Simulation summary

According to r²SCAN, a 2D form of molybdenum ditelluride has a calculated band gap of 1.13 eV.

At the GGA-PBE level, monoclinic silver phosphate in C2/c (+1% biaxial strain in the (010) plane) shows a hole mass (harmonic mean over directions) of 1.608 m_e, an energy relative to the unstrained cell of 0.457 meV/atom and a mean in-plane stress, positive in tension of 0.599 GPa.

At the PET-OMAD-S (machine-learned potential) level, a 2D form of In5GaSe6 (indium gallium selenide) (+4.8% biaxial strain in its plane) shows an energy relative to the unstrained cell of 30.92 meV/atom and a mean in-plane stress, positive in tension of 2.740 N/m.

According to LDA, hexagonal AlB3N2P2 in P-6m2 has a calculated band gap of 0.00 eV.

At the GGA-PBEsol level, SiNi3 in Pm-3m shows a formation energy of -0.53 eV per atom. In experiments on it, the formation enthalpy is -148.5 kJ/mol (L12).

At the PBE+D3(BJ) level, tetragonal SnZnO2 (tin zinc oxide) in P4mm shows a calculated smallest direct gap of 1.824 eV.

At the GGA-PBEsol level, trigonal HfW3Mo2N6 (hafnium tungsten molybdenum nitride) in P-3m1 (+2% biaxial strain in the (0001) plane) shows a density of states within about 0.4 eV of the Fermi level of 0.396 states/eV per atom, an energy relative to the unstrained cell of 15.57 meV/atom and a mean in-plane stress, positive in tension of 12.60 GPa.

At the PET-MAD-S 1.6 (machine-learned potential) level, tetragonal ordered GaAs0.2Sb0.8 in I-4 shows a formation energy of -0.27 eV per atom.

According to PBE+U, tetragonal K2Mn4Zn2O7 (potassium manganese zinc oxide) in P4_2/mnm has a magnetic moment of 0.00 μB per atom.

At the PET-OMAD-S+D3(BJ) (machine-learned potential) level, rhombohedral antimony telluride in R-3m (at 8 GPa) shows a volume of 26.1 Å³ per atom. When Sb2Te3 (R-3m) at ambient pressure is measured, the volume is 31.97 Å³/atom (302 K, diffraction).

At the LAK level, rhombohedral Li4SrP2 (lithium strontium phosphide) in R-3m shows a volume of 17.9 Å³ per atom.

According to MS2, a 2D form of In3GaSe3S (-1.5% biaxial strain in its plane) has an electron effective mass of 0.25 electron masses.

According to PW91, hexagonal Cu6Ir3Pt intermetallic in P-6m2 has a density of states within about 0.2 eV of the Fermi level of 0.924 states/eV per atom.

At the GGA-PBEsol level, orthorhombic ordered NiSi0.25Ge0.75 in Pmn2_1 (+3% uniaxial strain along [001]) shows a density of states within about 0.4 eV of the Fermi level of 0.309 states/eV per atom.

According to r²SCAN+D3(BJ), GaAl2SbAs2 in I-4m2 has a formation energy of -0.39 eV per atom.

According to PET-MAD-S 1.6 (machine-learned potential), orthorhombic Na2Bi2Se3S in Imm2 has a volume of 25.7 Å³ per atom.

According to GGA-PBEsol, tetragonal La2FeScO6 (lanthanum iron scandium oxide) in P4/mmm (at 10 GPa) has a calculated band gap of 0.00 eV.

According to MACE-MPA-0+D3(BJ) (machine-learned potential), elpasolite cesium silver indium chloride (+2% uniaxial strain along [111]) has an energy relative to the unstrained cell of 1.003 meV/atom and a uniaxial stress, positive in tension of 0.552 GPa.

According to r²SCAN, monoclinic In2GeSiO7 in Cm has a formation energy of -2.20 eV per atom.

According to GGA-PBE, hexagonal silver oxide in P-3m1 has a resistivity times mean free path, ρλ (in the basal plane) of 11.06 10⁻¹⁶ Ω m² and a resistivity times mean free path, ρλ (along c) of 11.10 10⁻¹⁶ Ω m².

At the r²SCAN level, K2Ti7Mn2O19 in C2/m shows a magnetic moment of 0.00 μB per atom.

According to GGA-PBEsol, cubic PbCaTiSnO6 in F-43m has a volume of 12.5 Å³ per atom.

At the r²SCAN level, brannerite-type thorium titanate (+1% uniaxial strain along [001]) shows a lattice constant a of 9.862 Å, a lattice constant b of 3.811 Å, a lattice constant c of 7.120 Å, a density of 6.033 g/cm³, a mean distance to the nearest neighbour of 1.940 Å and a shortest distance from Th to its first shell of neighbours of 2.331 Å. When ThTi2O6 (C2/m) is measured, the density is 6.13 g/cm³ (synthetic, calcined hydroxides, X-ray diffraction). When ThTi2O6 (brannerite (monoclinic), C2/m) is measured, a = 9.814, b = 3.823, c = 7.031 Å (powder, diffraction, on the paper's own axes).

At the GGA-PBEsol level, CuO in P42/mmc shows a lowest optical phonon at the zone centre (negative if imaginary) of 174.2 cm⁻¹.